Computed values

alpha-Zr2N2S, biaxial ε_∥ = +2%, (0001) plane / GGA-PBEsol / a 3.665 Å / c-axis lattice parameter 6.272 Å / calculated density 5.520 g/cc / average nearest-neighbour interatomic distance 2.270 Å / minimum first-shell coordination distance d_min of N 2.133 Å / longest N bond length in the first coordination shell 2.158 Å; vs expt.: unstrained Zr2N2S (P-3m1): a = 3.605, c = 6.412 Å (diffraction)
zinc-blende ZnS (space group F-43m), at 5 GPa / HSE06@PBE / calculated band gap 3.71 eV; vs expt.: ZnS (sphalerite, F-43m) at ambient pressure: band gap 3.6 eV (at Γ)
RuSi (space group P6_3/mmc) / GGA-PBEsol / ΔE_f -0.43 eV/atom; vs expt.: RuSi (phase not stated): formation enthalpy -84.098 kJ/mol
K3LiBr4 (space group Pm-3m) / GGA-PBEsol / bulk modulus B_0 18 GPa
TaMo (space group P4/nmm) / GGA-PBE (remark: doubtful: it includes the strain energy of another functional's geometry) / ΔE_f -0.13 eV/atom
SrB6 (space group Pm-3m) / PET-OMAD-S (machine-learned potential) / atomic volume 10.4 A^3/atom
Rb (space group Im-3m), +1.6% biaxial strain in the (001) plane / PBE+SOC / resistivity–mean free path product in the basal plane 22.47 10⁻¹⁶ Ω m² / bulk resistivity × MFP, c direction 22.48 10⁻¹⁶ Ω m² / elastic strain energy 0.612 meV atom⁻¹ / half-trace of the in-plane stress tensor (compression negative) 0.113 GPa
Ga2BP3 (space group P3m1) / GGA-PBEsol / transverse elastic wave velocity in the polycrystal 4.079 km s⁻¹ / elastic Debye temperature θ_D 521.7 K